{"compound": "monoclinic ordered Bi2Te1.5Se1.5", "space_group": "Cm, no. 8", "method": "HSE06 with spin–orbit coupling", "hole mass in the heaviest direction [m_e]": 0.84, "hole density of states mass [m_e]": 0.63, "effective density of valence states at 300 K [per cm³]": 1.3e+19}
{"compound": "orthorhombic SnGaZnSb3", "space_group": "Imm2, no. 44", "method": "HSE06 with spin–orbit coupling", "hole mass in the heaviest direction [m_e]": 0.28, "hole density of states mass [m_e]": 0.13, "effective density of valence states at 300 K [per cm³]": 1.1e+18}
{"compound": "Cu2IrO5", "space_group": "C2/c", "method": "HSE06 hybrid DFT", "hole mass in the heaviest direction [m_e]": 5.9, "hole density of states mass [m_e]": 3.7, "effective density of valence states at 300 K [per cm³]": 1.8e+20}
{"compound": "tetragonal Bi2Ca2Ba2S", "space_group": "I4/mmm, no. 139", "method": "HSE06 with spin–orbit coupling", "hole mass in the heaviest direction [m_e]": 3.4, "hole density of states mass [m_e]": 0.32, "effective density of valence states at 300 K [per cm³]": 4.5e+18}
{"compound": "kawazulite (Bi2Te2Se)", "method": "HSE06 with spin–orbit coupling", "hole mass in the heaviest direction [m_e]": 0.61, "hole density of states mass [m_e]": 1.6, "effective density of valence states at 300 K [per cm³]": 5.2e+19}
{"compound": "rhombohedral Bi3SbTe6", "space_group": "R-3m, no. 166", "method": "HSE06 with spin–orbit coupling", "hole mass in the heaviest direction [m_e]": 0.31, "hole density of states mass [m_e]": 0.65, "effective density of valence states at 300 K [per cm³]": 1.3e+19}
{"compound": "2H-TaS2", "space_group": "P63/mmc", "method": "HSE06 hybrid DFT", "hole mass in the heaviest direction [m_e]": 5.8, "hole density of states mass [m_e]": 3.1, "effective density of valence states at 300 K [per cm³]": 1.3e+20}
{"compound": "tetragonal CdAg2GeO4", "space_group": "I-4, no. 82", "method": "HSE06 with spin–orbit coupling", "hole mass in the heaviest direction [m_e]": 3.7, "hole density of states mass [m_e]": 1.3, "effective density of valence states at 300 K [per cm³]": 3.9e+19}
{"compound": "rhombohedral Bi2Ca3Te6", "space_group": "R-3m, no. 166", "method": "HSE06 with spin–orbit coupling", "hole mass in the heaviest direction [m_e]": 7.8, "hole density of states mass [m_e]": 0.33, "effective density of valence states at 300 K [per cm³]": 4.8e+18}
{"compound": "monoclinic MnBi2Se4", "space_group": "C2/m, no. 12", "method": "HSE06 hybrid DFT", "hole mass in the heaviest direction [m_e]": 0.92, "hole density of states mass [m_e]": 0.70, "effective density of valence states at 300 K [per cm³]": 1.5e+19}
{"compound": "trigonal Bi2Mg2Ca", "space_group": "P-3m1, no. 164", "measured": "hole mass = 0.46 m_e (single crystal, density-of-states mass from room-temperature Seebeck and Hall data)", "method": "HSE06 with spin–orbit coupling", "hole mass in the heaviest direction [m_e]": 0.43, "hole density of states mass [m_e]": 0.21, "effective density of valence states at 300 K [per cm³]": 2.4e+18}
{"compound": "rhombohedral InBi3Se6", "space_group": "R3m, no. 160", "method": "HSE06 with spin–orbit coupling", "hole mass in the heaviest direction [m_e]": 0.38, "hole density of states mass [m_e]": 0.35, "effective density of valence states at 300 K [per cm³]": 5.3e+18}